1. LuRu3B2 in P6/mmm, +3% biaxial strain in the (0001) plane: WC calculated band gap 0.00 eV; vs experimental value: unstrained LuRu3B2 (P6/mmm): band gap 0 eV (a metal, no gap)
2. ZnHgBa2O4 in P4/mmm, No. 123, (001)-plane biaxial strain: +2%, cell clamped out of plane: HSEsol calculated band gap 1.21 eV
3. Pd6GeSi2 in P-6, +2% uniaxial strain along [0001], other dimensions held: PBE+SOC calculated band gap 0.00 eV
4. lithium metaaluminate in R-3m, No. 166: DFT-LDA calculated band gap 4.07 eV
5. monoclinic HfO2 in P21/c: DFT (r2SCAN) calculated band gap 4.54 eV; vs experimental value: band gap 6.0 eV (monoclinic, approximate)
6. chalcopyrite NaPN2 in I-42d, -2.4% biaxial strain in the (001) plane: GW (G₀W₀@PBEsol) calculated band gap 6.44 eV
7. Mg3B2O6 in Pnnm, No. 58, ε_biax = +1.5% in the (010) plane: HSE06@PBE calculated band gap 7.15 eV
8. In2GaAlN4 in Cm, +1.5% uniaxial strain along [100]: HSE06@PBE calculated band gap 1.69 eV